Simulation summary

Calculations on PtNiSi (P63/mmc) with DFT-PBEsol yield a volume of 12.4 Å³ per atom.

With DFT-PBE, we obtain for MgFeCr4O8 (Imm2, no. 44) (-1.5% uniaxial strain parallel to [100]) a volume of 10.5 Å³ per atom.

Calculations on hexagonal close-packed Pd with PET-OMAD-S (machine-learned potential) (remark: without LO-TO splitting) yield a highest zone-center phonon of 225 cm⁻¹.

Calculations on a sheet of BiAsSTe2 with DFT-PBE (remark: doubtful) yield an ionization energy of 5.18 eV.

Calculations on Ba2ZrSnO6 (Fm-3m, no. 225) with DFT (LDA) yield a calculated smallest direct gap of 4.136 eV. Measurements on BaZr0.5Sn0.5O3 (alloy, Pm-3m) find a band gap of 4.2 eV (UV-vis diffuse reflectance at room temperature).

Calculations on Zn8S3Se3Te2 (P3m1) with PET-OMat-S (machine-learned potential) yield a lowest optical phonon at the zone centre (negative if imaginary) of 21.82 cm⁻¹.

With DFT-PBEsol, we obtain for Ag3SbO3 (I-43m, no. 217) (in the Na3SbO3 lattice) a mean distance to the nearest neighbour of 2.159 Å and a mean distance from the Ag site to its 5 nearest neighbours of 2.440 Å.

Calculations on Mn6TaPtN2 (P4/mmm, no. 123) with DFT-PBE (remark: doubtful) yield a volume of 11.5 Å³ per atom.

Calculations on a 2D sheet of GeS (uniaxial strain of +1.2% in the sheet plane, transverse to the shortest primitive vector) with DFT (LDA) yield an electron affinity of 3.58 eV.

With SevenNet-l3i5 (machine-learned potential), we obtain for Co6TiSiGe5 (P6mm) (+0.75% uniaxial strain along [0001]) a volume of 12.8 Å³ per atom.

Calculations on TlBiCr2O6 (Pmm2, no. 25) with TPSS yield a magnetic moment of 0.40 μB per atom.

Calculations on HfZr3O8 (P-4m2, no. 115) with PBE0@PBE yield a calculated band gap of 6.86 eV.

With WC, we obtain for willemite-II Si3N4 (at 12 GPa) (remark: without LO-TO splitting) a highest zone-center phonon of 972 cm⁻¹. Experiment gives Si3N4 (P63/m) at ambient pressure a highest zone-centre phonon of 1047 cm⁻¹ (Raman).

With r2SCAN+D3(BJ), we obtain for NbReS2Te2 (Pmn21, no. 31) (+2.4% isotropic strain within the (001) plane) a density of states within about 0.4 eV of the Fermi level of 0.389 states/eV per atom, an energy relative to the unstrained cell of 14.21 meV/atom and a mean in-plane stress, positive in tension of 3.948 GPa.

With DFT-PBEsol, we obtain for NiZnGa2 (P-3m1) (at 2 GPa) a volume of 15.1 Å³ per atom.

Calculations on a 2D sheet of Bi2Te2Se (in-plane εxx = εyy = +0.75%) with PBE+D3 yield an ionization energy of 5.41 eV.

With DFT-PBE, we obtain for In4P3As (Amm2, no. 38) a volume of 27.6 Å³ per atom.

Calculations on Sc2TiGeO7 (Cmc21, no. 36) with rigid-ion Morse (force field) (remark: doubtful: it relaxed to a cell whose proportions differ from the given one's by over 8%; without LO-TO splitting) yield a highest zone-center phonon of 890 cm⁻¹.

Calculations on SiC (Imm2) (-3% biaxial strain in the (001) plane) with PET-OMat-S (machine-learned potential) yield an energy relative to the unstrained cell of 24.80 meV/atom and a mean in-plane stress, positive in tension of -12.21 GPa.

Calculations on NbCo2Pt (P4/mmm, no. 123) with DFT-r2SCAN yield a formation energy of -0.31 eV per atom.

Calculations on MnNiF4 (Cmmm) with vdW-DF-C09 (remark: doubtful: it includes the strain energy of another functional's geometry) yield a formation energy of -2.07 eV per atom.

Calculations on SrNaInHg (P4/nmm, no. 129) with rev-vdW-DF2 yield a volume of 29.4 Å³ per atom.

With DFT-PBE, we obtain for EuZn2Ge2 (P4/nmm) (+1.5% shear strain between [110] and [001]) a magnetic moment of 1.38 μB per atom. Experimentally, unstrained EuZn2Ge2 (I4/mmm) has a saturation moment per atom of 1.32 μB (powder, in a saturating field, 2 K, magnetization at 5.5 T).

Calculations on CSi7 (R3) (-1.5% uniaxial strain along [11-20]) with DFT-PBEsol yield a density of states within about 0.2 eV of the Fermi level of 0.147 states/eV per atom, an energy relative to the unstrained cell of 1.795 meV/atom and a uniaxial stress, positive in tension of -2.435 GPa.